Calculated properties

- BaO (P42/mnm): AM05 calculated E_gap 1.8 eV; vs experimental value: BaO (rocksalt, Fm-3m): band gap 4.0 eV
- tetragonal Pd5Rh(110) slab (P4/mmm), 3.9 Å film: PBEsol+DMFT calculated E_gap 0.0 eV
- tetragonal Ga2AgSc2(100) slab (P4/mbm), 10.1 Å film: GGA-PBEsol calculated E_gap 0.0 eV
- tetragonal InAg2BaSe4(100) slab (I-42m), 7.2 Å film: r²SCAN+D3(BJ)-ATM+SOC calculated E_gap 0.0 eV
- hexagonal AlIrTh(10-10) slab (P-62m), 12.3 Å film: HSE calculated E_gap 0.0 eV
- cubic Ta3SiGe4 (P-43m): BEEF-vdW calculated E_gap 0.0 eV
- rhombohedral Y4La(0001) slab (R-3m), 14.4 Å film: HSE calculated E_gap 0.0 eV
- orthorhombic In3ZrHf2(010) slab (Cmmm), 19.7 Å film: HSE calculated E_gap 0.0 eV
- greenockite (cadmium sulfide): vdW-DF3-opt1 calculated E_gap 0.9 eV; vs experimental value: band gap 2.42 eV
- orthorhombic AlCoTi(110) slab (Cmcm), 10.9 Å film: HSE calculated E_gap 0.0 eV
- tetragonal Ir2Mg2Sr (I4/mmm): N12 calculated E_gap 0.0 eV
- D03 Ta3W: GGA-PBEsol calculated E_gap 0.0 eV
- rhombohedral BiAuPd4Mg2(11-20) slab (R-3m), 4.5 Å film: HSE calculated E_gap 0.0 eV
- Rb2ZrBr6, (111) film, about 12 Å thick (on the ordered crystal's own axes), with K for the outermost Rb: HSE calculated E_gap 3.9 eV
- BaBiSbB2O7 (R3): DD-RSH-CAM calculated E_gap 4.6 eV
- trigonal IrSF (P3m1), 2D slab, 2 layers: EV93 calculated E_gap 1.2 eV
- CrSi2 (Fddd): LDA calculated E_gap 0.0 eV; vs experimental value: CrSi2 (hexagonal): band gap 0.35 eV (indirect, optical measurements)
- RbLi2F3 (I4/mmm), (100) surface, 9.6 Å film: GGA-PBEsol calculated E_gap 5.9 eV
- tetragonal AgNiPt4(101) slab (P4/mmm), 8.0 Å film: HISS calculated E_gap 0.0 eV
- TeSe2 (C2/m), sheet, 2 layers: HSE06+D3 calculated E_gap 1.7 eV
- monoclinic AlNi2Pt6(001) slab (C2/m), 7.7 Å film: HSE calculated E_gap 0.0 eV
- hexagonal CuNb2C(11-20) slab (P63/mmc), 7.8 Å film: HSE calculated E_gap 0.0 eV
- monoclinic BiSb3Te6(010) slab (P21/m), 8.5 Å film: HISS calculated E_gap 1.1 eV; vs experimental value: bulk BiSb3Te6 (alloy, R-3m): band gap 0.17 eV (FTIR absorption edge)
- WS3 (P6/mmm): HSE calculated E_gap 0.0 eV
- orthorhombic IrAsTe(100) slab (Pmn21), 5.9 Å film: LDA calculated E_gap 0.0 eV
- hexagonal V2Ti(10-10) slab (P63/mmc), 4.3 Å film: r²SCAN+D3(BJ) calculated E_gap 0.0 eV
- monoclinic PbGe2Br6 (C2/m), 2D slab, 1 layer: HISS calculated E_gap 3.5 eV
- tetragonal NiFeCu2Zr8 (P422): HSE calculated E_gap 0.0 eV
- Na3Ba3SbBi2 (P-62m): DD-RSH-CAM calculated E_gap 1.1 eV
- rhombohedral AlZn3Sc4(11-20) slab (R-3m), 11.7 Å film: HSE calculated E_gap 0.0 eV
- hexagonal BiSnTi4N2 (P-6m2): HSE calculated E_gap 0.0 eV
- IrBaAs2, thin film exposing the (001) face, about 11 Å thick (on the ordered crystal's own axes): HSE calculated E_gap 0.0 eV